Computed values

Task: estimate the GW (G0W0 from LDA) result for ZnSiN2 (P3m1) (+0.5% uniaxial strain along [0001]).
Answer: calculated minimum direct energy gap 2.006 eV

Task: estimate the PBEsol result for Ge3Si (P63mc) (-2.4% biaxial strain in the (0001) plane, other dimensions held) (remark: doubtful: the gap is so narrow that the bands may be crossed or inverted).
Answer: calculated minimum direct energy gap 0.441 eV

Task: estimate the HSE06 result for ilmenite-type manganese metastannate (-1.5% isotropic strain within the (0001) plane).
Answer: calculated minimum direct energy gap 2.263 eV and largest single-site spin moment (m_max) 4.570 μB

Task: estimate the r2SCAN0 result for Na3V6N11 (P4bm) (+2.4% biaxial strain in the (100) plane).
Answer: calculated minimum direct energy gap 2.839 eV

Task: estimate the HSEsol result for cubic calcium stannate (at 1.5 GPa).
Answer: calculated minimum direct energy gap 4.523 eV

Q: What does PBE give for In3GaTe2Se2 (F222) (-1.5% biaxial strain in the (010) plane) (remark: doubtful: the gap is so narrow that the bands may be crossed or inverted)?
A: The calculated minimum direct energy gap is 0.095 eV.

When BaS (Fm-3m) is measured, the smallest direct gap is 3.94 eV (NaCl type, single crystal, 2 K, direct gap at X point).
Task: estimate the GW (G0W0 from PBE) result for rock-salt barium sulfide (Fm-3m).
Answer: calculated minimum direct energy gap 3.655 eV

Measurements on BN (hexagonal (layered), P63/mmc) find a smallest direct gap of 6.42 eV (film, 300 K, photocurrent excitation spectroscopy).
Task: estimate the LDA result for boron nitride (P-6m2) (+2% isotropic strain within the (0001) plane).
Answer: calculated minimum direct energy gap 4.128 eV

Experimentally, unstrained CuGaSe2 (chalcopyrite, I-42d) has a band gap of 1.67 eV.
Task: estimate the HSEsol result for chalcopyrite CuGaSe2 (I-42d) (+1% uniaxial strain along [110]).
Answer: calculated minimum direct energy gap 1.236 eV

Task: estimate the rev-vdW-DF2 result for InBN2 (Pmm2).
Answer: calculated minimum direct energy gap 0.169 eV

Task: estimate the HSEsol result for GeSc2TiO6 (R3).
Answer: calculated minimum direct energy gap 2.745 eV

Task: estimate the HSE06@PBE result for NbTaO5 (P2/m) ([010] axis strained uniaxially by -2.25%).
Answer: calculated minimum direct energy gap 4.694 eV